We ran MACE-MPA-0 (machine-learned potential) on Al2 Cu1 Ni1 Pt2 Ti2 (No. 115) (uniaxial strain ε = -2% along [001]) and found that its atomic volume is 14.3 A^3/atom. We ran DFT-PBEsol on Hg3 S2 Te1 (No. 186) and found that its atomic volume is 28.2 A^3/atom. We ran DFT (LDA) on Cd4HgSe2Te3 (Imm2) and found that its atomic volume is 30.8 A^3/atom. When cobaltite (cobalt arsenic sulfide) is calculated with MS1, the atomic volume is 14.4 A^3/atom. Experimentally, CoAsS (Pca21) has a volume of 14.49 Å³/atom (diffraction). When Br6 In2 Na1 Y1 (No. 146) is calculated with DFT (r2SCAN), the atomic volume is 34.6 A^3/atom. We ran DFT-PBEsol on Al2 Cu1 Mo1 (No. 123) and found that its atomic volume is 13.9 A^3/atom. We ran PET-OMAD-S (machine-learned potential) on A15 Zr3Sn (Pm-3n) and found that its atomic volume is 21.5 A^3/atom. Experiment gives it a volume of 22.31 Å³/atom (diffraction). When K2S (potassium sulphide) (No. 225) (uniaxial strain ε = +2% along [111]) is calculated with DFT-PBEsol, the atomic volume is 33.3 A^3/atom. When unstrained K2S (Fm-3m) is measured, the volume is 33.65 Å³/atom (diffraction).